Formula  Symmetry  System  Method  Remark  Result  lab value
LaNiAl  P-62m  -  GGA-PBEsol  -  electronic DOS in a window of about ±0.2 eV centered on the Fermi energy 0.755 states/eV per atom  -
Cd₂BaS₃  Cmmm  -  SevenNet-l3i5 (machine-learned potential)  -  volume 28.9 A^3/atom  -
GeSi₂  I4̄m2  +2% strain applied along the [001] axis  Tersoff (force field)  -  wavenumber of the lowest-lying optical phonon at the Brillouin zone centre (negative if imaginary) 150.8 cm^-1  -
Ni₂Hf₃Si₃  Cmcm  -  r²SCAN  -  volume 15.1 A^3/atom  volume 15.35 Å³/atom (diffraction)
NiCo₂Fe₃  P4/mmm  (001) plane strained biaxially by -3.6%  AM05  -  electronic DOS in a window of about ±0.2 eV centered on the Fermi energy 1.034 states/eV per atom; spin polarization around the Fermi energy -75.46 %; max. atomic spin moment m_s 2.668 μB; ΔE vs. the undeformed cell 2.465 meV atom⁻¹; average of the two in-plane principal stresses (tension taken as positive) 0.743 GPa  -
Cu₇TlO₄  C2/m  -  r²SCAN  -  electron effective mass m* 0.22 m0  -
Ba2ZrTiO6  Fm-3m  -  HSEsol  -  calculated minimum direct energy gap 3.793 eV  -
TiHfSi₄  Amm2  +2% [100] uniaxial strain, lateral dimensions fixed  GGA-PBEsol  -  average nearest-neighbor distance 2.545 Å; minimum distance from Hf to its nearest neighbors 2.676 Å; longest Hf–neighbour distance in the first coordination sphere 2.954 Å  -
SrLi4CTe  R3m  -  PET-MAD-S 1.6 (machine-learned potential)  -  incompressibility 33 GPa  -
muriate of potash (KCl)  -  -  DFT-LDA  without LO-TO splitting  highest-frequency Γ mode without LO–TO splitting 166 cm^-1  highest zone-centre phonon 145.4 cm⁻¹
rock-salt NaBr  Fm-3m  at 6 GPa  r²SCAN  -  electron effective mass m* 0.31 m0  -
LaLu3S4  Pm-3m  -  GGA-PBE  -  wavenumber of the lowest-lying optical phonon at the Brillouin zone centre (negative if imaginary) 62.04 cm^-1  -
CrNbN₂  P4/mmm  -1.5% strain applied along the [100] axis  GGA-PBEsol  doubtful  ΔE vs. the undeformed cell 2.851 meV atom⁻¹  -
V₂Nb₄BaO₁₆  Amm2  -  r²SCAN  -  max. atomic spin moment m_s 0.000 μB  -
α-Si3N4  P31c  +1% biaxial strain in the (11-20) plane  DFT-LDA  -  electron effective mass m* 0.72 m0  Si3N4 (amorphous): electron mass 0.5 m_e (film, approximate value)
anatase-type stannic oxide  -  (001) plane strained biaxially by +1.2%  r²SCAN  -  volume 13.8 A^3/atom  unstrained SnO2 (P42/mnm): volume 11.91 Å³/atom (diffraction)
Ti₂SeTe₃  P3̄m1  -  DFT-LDA  doubtful: it includes the strain energy of another functional's geometry  formation energy -0.70 eV/atom  -
tripotassium vanadate (K₃VO₄)  I4̄2m  -  GGA-PBEsol  doubtful  electron effective mass m* 0.87 m0  -
MgLaYO4  I4mm  on the lattice of MgLaScO4  HSE  -  calculated band gap 4.29 eV  -
Mo₃WSe₂Te₆  P3m1  -  GGA-PBE  -  electron effective mass m* 0.81 m0  -
hafnium dioxide (HfO₂)  P3̄m1  -  DFT-LDA  -  volume 13.5 A^3/atom  HfO2 (P21/c): volume 11.53 Å³/atom (diffraction)
AgRu  P4/mmm  -  r²SCAN  -  volume 15.4 A^3/atom  -
W₄Ti₃  Fmmm  +1.6% strain applied along the [001] axis  PET-MAD-S 1.6 (machine-learned potential)  -  ΔE vs. the undeformed cell 2.534 meV atom⁻¹; applied uniaxial stress (σ > 0 for tension) 3.073 GPa  -
CuNi₃WTa  R3m  -  DFT-LDA  -  D_calc 13.89 g/cm^3; average nearest-neighbor distance 2.459 Å; cell length a 4.694 Å; unit-cell edge length c 11.36 Å; average of the 6 shortest interatomic distances from the Ni site 2.341 Å  -
ZrSrBaGeO₆  F4̄3m  -  MACE-MPA-0 (machine-learned potential)  without LO-TO splitting  highest-frequency Γ mode without LO–TO splitting 719 cm^-1  -
4H-SiC  P63mc  -  PW91  -  calculated band gap 2.25 eV  band gap 3.26 eV (4H, below 5 K)
Ni₂YSi₂  I4/mmm  -  GGA-PBEsol  -  volume 14.6 A^3/atom  volume 14.97 Å³/atom (diffraction)
Pb₆C₅Ge  P3m1  -  PET-MAD-S 1.6 (machine-learned potential)  doubtful: it includes the strain energy of another functional's geometry  formation energy 1.29 eV/atom  -
Mg₂SeTe  Pmn2₁  -  GGA-PBEsol  -  D_calc 3.589 g/cm^3; average nearest-neighbor distance 2.625 Å; cell length a 4.377 Å; unit cell dimension b 7.637 Å; unit-cell edge length c 7.063 Å; average of the 4 shortest interatomic distances from the Mg site 2.682 Å  -
BN  F-43m  -1.2% uniaxial strain along [110]  r²SCAN  -  calculated minimum direct energy gap 9.372 eV  BN (hexagonal (layered), P63/mmc): smallest direct gap 6.42 eV (film, 300 K, photocurrent excitation spectroscopy)
NbTaC₂  P4/mmm  -  GGA-PBEsol  -  electronic DOS in a window of about ±0.2 eV centered on the Fermi energy 0.332 states/eV per atom; Fermi-surface average of v_F 8.660 10⁵ m/s; isotropic shear modulus μ (Hill approximation) 209.1 GPa; Young's modulus (Voigt–Reuss–Hill average) 519.0 GPa; elastic constant C11 593.7 GPa; elastic constant C12 253.0 GPa  -
BiSb₅Se₉  -  2D slab, uniaxially strained in-plane by +1.6%, normal to a shortest lattice vector  WC  -  CBM depth below vacuum 5.05 eV  -